First-principles data

| compound | symmetry | case | observed | method | theoretical band-gap energy [eV] |
|---|---|---|---|---|---|
| Pd8Au2Te | C2/m | (110) surface, 3.9 Å film | - | DFT-HSE06 | 0.00 |
| Hf₆FeCo₂N₆ | Fmmm, no. 69 | - | - | PBEsol+DMFT | 0.00 |
| SrPb₂Te₃ | C2/m, no. 12 | - | - | DFT-HSE06 | 1.76 |
| V₂CuGa | P2₁/m, no. 11 | (001) face, t_film = 8.3 Å | - | HISS | 0.00 |
| LaSnSbO₆ | P3̄1m, no. 162 | - | - | DFT-r2SCAN | 2.60 |
| Cs₃TlCd₂Ti₂O₈ | P4̄, no. 81 | - | - | r2SCAN50+SOC | 6.72 |
| CaNiSiGe₂ | I4mm, no. 107 | (100) face, t_film = 6.3 Å | - | DFT-HSE06 | 0.00 |
| PtNi₃ | R3̄m, no. 166 | (112̄0) face, t_film = 6.5 Å | - | DFT-HSE06 | 0.00 |
| ZnBi₂O₆ | P3̄1m, no. 162 | (101̄0) face, t_film = 9.5 Å | bulk ZnBi2O6 (P42/mnm): band gap = 1.7 eV (powder, optical band gap) | DFT-HSE06 | 1.83 |
| Ta4Se9S3 | Pm | - | - | HSE06+D3(BJ) | 0.00 |
| FeCo₂Ni₅ | Cmmm, no. 65 | - | - | WC | 0.00 |
| Y₂Co₃Ge | P6₃/mmc, no. 194 | (101̄0) face, t_film = 4.5 Å | - | HSE12s | 0.00 |
| ScSbSe3 | P21/m | - | - | HSE06+D3 | 1.15 |
| CaLaZnIn | F4̄3m, no. 216 | - | - | HISS | 0.00 |
| SnGeTe₄ | I4̄, no. 82 | - | - | PBEsol+D3 | 0.00 |
| CoNiAs | Pnma, no. 62 | (010) face, t_film = 7.0 Å | - | r2SCAN+rVV10 | 0.00 |
| Sc6CuTe2 | P-62m | - | - | DFT-HSE06 | 0.00 |
| Cd₃Zn₂TeSe₄ | Cm, no. 8 | - | - | DFT-HSE06 | 1.40 |
| Y₃ScAl₄ | P4/mmm, no. 123 | (110) face, t_film = 9.9 Å | - | DFT-r2SCAN | 0.00 |
| CdGa₄Bi₄S | R3m, no. 160 | (010) face, t_film = 4.4 Å | - | DFT-r2SCAN | 1.10 |
| BaAuO₂ | C2/m, no. 12 | - | - | MS1 | 1.62 |
| YGa₃As₄ | Pmm2, no. 25 | - | - | mBEEF | 0.79 |
| Fe3Pd5 | P4/mmm | (110) surface, 9.6 Å film | - | HSEsol | 0.00 |
| Bi₂SeSCl₂ | Pmc2₁, no. 26 | - | - | LDA (VWN) | 1.67 |
| NbPt₂ | I4/mmm, no. 139 | (110) face, t_film = 7.2 Å | - | HISS | 0.00 |
| Co₄ZnGa₃ | P4/mmm, no. 123 | (110) face, t_film = 10.0 Å | - | DFT-HSE06 | 0.00 |
| HgTeSe2 | C2/m | - | - | GW (G0W0 from r2SCAN) | 1.01 |
| Ba₂Pb | Pnma, no. 62 | (001) face, t_film = 21.2 Å | - | DFT-PBEsol | 0.00 |
| Sn₄PtS₅Se₅ | Cm, no. 8 | - | - | r2SCAN+D3(BJ) | 1.09 |
| MgPt₂Si₂ | C2/m, no. 12 | (010) face, t_film = 10.3 Å | - | DFT-HSE06 | 0.00 |
| Ca₄SnP | P4/mmm, no. 123 | (101) face, t_film = 12.3 Å | - | HISS+SOC | 0.00 |
| Ni₃Sn₂Bi | Cmcm, no. 63 | - | - | TM | 0.00 |